Calculated properties

formula	symmetry	method	result	experiment
trigonal GeBi3InTe7	#156	LDA	density of states within about 0.4 eV of the Fermi energy 0.165 states/eV per atom	-
orthorhombic ordered Mg0.25Zn0.75O	#25	SCAN	calculated Eg^dir 1.653 eV	Mg0.25Zn0.75O (alloy, P63mc): band gap 3.83 eV (film, optical absorption)